DFT results

Task: estimate the r²SCAN+rVV10 result for InGaAsP (space group R3m).
Answer: average volume per atom 24.0 Å^3/atom

Q: What does r²SCAN+rVV10 give for Sc6GaTe3S2 (space group No. 12)?
A: The average volume per atom is 21.8 Å^3/atom.

Task: estimate the DFT-r2SCAN result for Sc12Cu5In (space group No. 71).
Answer: average volume per atom 20.6 Å^3/atom

Task: estimate the r²SCAN+U result for MgNiSi2O6 (space group C2/c).
Answer: average volume per atom 10.7 Å^3/atom

Task: estimate the HSEsol result for Ba16HfTi7Se32 (space group No. 8).
Answer: average volume per atom 30.7 Å^3/atom

Task: estimate the DFT-r2SCAN result for Zr2Ge (space group No. 189).
Answer: average volume per atom 20.4 Å^3/atom

Task: estimate the optB86b-vdW result for laitakarite (Bi4Se3).
Answer: average volume per atom 30.5 Å^3/atom
In experiments on it, the volume is 30.08 Å³/atom (diffraction).

Task: estimate the r²SCAN+rVV10 result for ordered HgSe0.5S0.5 (space group No. 115).
Answer: average volume per atom 27.3 Å^3/atom

Task: estimate the DFT-r2SCAN result for Sc2PtGe (space group No. 225).
Answer: average volume per atom 18.3 Å^3/atom

Task: estimate the DFT-r2SCAN result for Y4Ga2O (space group No. 11).
Answer: average volume per atom 24.4 Å^3/atom

Task: estimate the DFT-r2SCAN result for Hf3N (space group No. 167).
Answer: average volume per atom 17.3 Å^3/atom

Q: What does DFT-r2SCAN give for rubidium ferrate(VI) (space group No. 62)?
A: The average volume per atom is 18.2 Å^3/atom.

Q: What does r²SCAN+rVV10 give for LaAgBi2 (space group No. 129)?
A: The average volume per atom is 28.1 Å^3/atom.

Q: What does DFT-r2SCAN give for Ho2Rh3In (space group No. 166)?
A: The average volume per atom is 18.8 Å^3/atom.

Q: What does DFT-r2SCAN give for CsC2N5 (space group C2/c)?
A: The average volume per atom is 17.3 Å^3/atom.

Q: What does r²SCAN+rVV10 give for Bi5Ta3O15 (space group No. 30)?
A: The average volume per atom is 14.0 Å^3/atom.

Q: What does DFT-PBEsol give for ZnTi3N2 (space group No. 194)?
A: The average volume per atom is 11.6 Å^3/atom.

Q: What does r²SCAN+U give for InGa7Ti8F48 (space group No. 2)?
A: The average volume per atom is 12.7 Å^3/atom.

Q: What does rev-vdW-DF2 give for LiBa2Zn (space group No. 160)?
A: The average volume per atom is 39.8 Å^3/atom.

Task: estimate the DFT-r2SCAN result for AgBi8Ga16S31 (space group No. 1).
Answer: average volume per atom 24.9 Å^3/atom

Task: estimate the r²SCAN+U+rVV10 result for Mn7As10O18Cl8 (space group P-1).
Answer: average volume per atom 17.1 Å^3/atom

Q: What does DFT-HSE06 give for Zn2TaN3 (space group No. 36) (spin-unpolarized)?
A: The average volume per atom is 13.9 Å^3/atom.

Q: What does DFT-HSE06 give for ZrSn(BO3)2 (space group R-3)?
A: The average volume per atom is 12.2 Å^3/atom.

Task: estimate the r²SCAN+rVV10 result for BiRhTe (space group P213).
Answer: average volume per atom 23.3 Å^3/atom

Task: estimate the DFT-r2SCAN result for SmTi2Ir2 (space group I4/mmm).
Answer: average volume per atom 19.4 Å^3/atom

Q: What does DFT-r2SCAN give for Cu2InBTe4 (space group No. 82)?
A: The average volume per atom is 25.9 Å^3/atom.

Task: estimate the r²SCANh result for Cd7PbSi8As4P12 (space group No. 1).
Answer: average volume per atom 22.1 Å^3/atom

Q: What does DFT-r2SCAN give for Sr2InGe3 (space group P3m1)?
A: The average volume per atom is 27.2 Å^3/atom.

Task: estimate the r²SCAN+rVV10 result for Sc2SiSe (space group R-3m).
Answer: average volume per atom 20.4 Å^3/atom

Task: estimate the DFT-r2SCAN result for Co7Ga3 (space group No. 12).
Answer: average volume per atom 11.6 Å^3/atom

Q: What does r²SCAN+rVV10 give for NaSrHg (space group No. 139)?
A: The average volume per atom is 32.3 Å^3/atom.

Task: estimate the r²SCAN+rVV10 result for Hg3VO2F6 (space group R-3m).
Answer: average volume per atom 14.0 Å^3/atom